| crystal | space group | system | functional | remark | result | expt. |
|---|---|---|---|---|---|---|
| antifluorite dilithium oxide | - | +2.4% biaxial strain in the (110) plane | PBE+D3 | - | frequency of the lowest Γ-point optical mode (negative values denote imaginary frequencies) 418.4 cm-1 | - |
| BaO2TeTi | I4mm | - | PBE | - | average DOS within approximately ±0.2 eV of the Fermi level 0.300 states/eV per atom | - |
| TaHf5 | P-62m | on the lattice of ScHf5 | PBEsol | - | average DOS within approximately ±0.2 eV of the Fermi level 1.175 states/eV per atom | - |
| PSbScTa | P-6m2 | - | PBEsol | - | average DOS within approximately ±0.4 eV of the Fermi level 0.443 states/eV per atom | - |
| ordered In0.4Ga0.6N | R3m | - | HSE06 | - | calculated energy band gap 1.25 eV | In0.4Ga0.6N (alloy, P63mc): band gap 2.05 eV (film, optical transmission) |
| CCr2Mo4N | P-3m1 | - | optB88-vdW | doubtful: it includes the strain energy of another functional's geometry | heat of formation 0.07 eV per atom | - |
| In2NPSr4 | Amm2 | -1% uniaxial strain along [100] | PBE | - | E_strained − E_unstrained 0.529 meV atom⁻¹; tension-positive uniaxial stress -0.525 GPa | - |
| CaZn5 | P6/mmm | - | PBEsol | - | heat of formation -0.23 eV per atom | formation enthalpy -0.2386 eV/atom (ξ) |
| ZnO | F-43m | -1.5% biaxial strain in the (111) plane | Tersoff (force field) | without LO-TO splitting | highest optical phonon frequency at Γ 677 cm-1 | ZnO (P63mc): highest zone-centre phonon 552 cm⁻¹ (the silent B1 mode, at 10 K, by inelastic neutron scattering, on a single crystal) |
| SnSi2O6 | C2 | -1.6% biaxial strain in the (001) plane | PBE | - | longest O–neighbour distance in the first coordination sphere 1.652 Å; perpendicular strain ε⊥ along the (001) normal 0.717 % | - |
| Au5Na | P6/mmm | - | PBE | - | average DOS within approximately ±0.2 eV of the Fermi level 0.209 states/eV per atom | - |
| CsRbSiBrI5 | Imm2 | +2.4% biaxial strain in the (001) plane | r²SCAN | - | lattice parameter along the a axis 8.263 Å; b-axis length 8.315 Å; c 10.98 Å; theoretical density 4.230 g/cm^3; average nearest-neighbor distance 2.924 Å; distance from rubidium to the closest atom in its first coordination shell 4.010 Å | - |
| C2NbSi | P3m1 | - | PET-OMAD-S (machine-learned potential) | - | B0 197 GPa | - |
| Ag2ZnSnS4 | I-4 | - | SevenNet-0 (machine-learned potential) | - | Debye temperature from elastic constants 202.2 K | - |
| Pd2CoNiGe2Si2 | Pm | - | PBE | - | volume per atom 14.3 Å³ per atom | - |
| PbSSnTe | Pmm2 | +3% biaxial strain in the (001) plane, other dimensions held | LDA | doubtful: the gap is so narrow that the bands may be crossed or inverted | calculated energy band gap 0.07 eV | - |
| Cs3AgO | P63/mmc | -3% biaxial strain in the (10-10) plane | PBEsol | doubtful | electron effective mass m* 0.51 m_0 | - |
| ordered Hf0.5Zr0.5Se0.75S1.25 | - | two-dimensional crystal | PBE | - | directionally averaged hole effective mass (harmonic mean) 0.212 m_0 | - |
| ordered Hg0.5Cd0.5Se | P3m1 | - | rev-vdW-DF2 | - | volume per atom 30.3 Å³ per atom | - |
| AlBN2 | R3m | +2% biaxial strain in the (0001) plane | r²SCAN | - | calculated direct band gap 4.579 eV | - |
| ordered Cd0.5Hg0.5S0.875Se0.125 | Pm | +1% biaxial strain in the (001) plane, other dimensions held | Stillinger-Weber (force field) | - | E_strained − E_unstrained 2.289 meV atom⁻¹; half-trace of the in-plane stress tensor (compression negative) 1.423 GPa | - |
| FeS4Sb | Cmmm | - | LDA | - | net spin moment 0.00 μ_B/atom | - |
| ordered In0.5Ga0.25Al0.25N | Cm | +2% uniaxial strain along [100] | HSE06@PBE | - | calculated direct band gap 1.663 eV | - |
| Hg4Se3Te | Cm | - | PET-MAD-S 1.6 (machine-learned potential) | - | arithmetic mean of the Voigt and Reuss shear moduli 10.00 GPa; isotropic Young's modulus in the Voigt–Reuss–Hill (VRH) scheme 27.85 GPa; Poisson's ratio (Voigt–Reuss–Hill average) 0.392; longitudinal sound speed in the polycrystalline material 2.698 km/s; vt (polycrystal) 1.135 km/s; Debye temperature from elastic constants 121.4 K | - |